germanium-III; PET-MAD-S 1.6 (machine-learned potential); volume 21 Å³/atom; vs measured: volume = 20.45 Å³/atom (diffraction)
Ge₂Si₃C₃Sn₂ [P3m1, trigonal]; DFT-LDA; volume 16 Å³/atom
SiO2 [Cc], -1.2% uniaxial strain along [010]; DFT (r2SCAN); calculated band gap 6.4 eV; vs measured: unstrained SiO2 (quartz, P3121): band gap = 9.0 eV (approximate)
B2 InPd; DFT (PBE); density of states within about 0.2 eV of the Fermi level 0.393 states/eV per atom; mean Fermi velocity 9.509 10⁵ m/s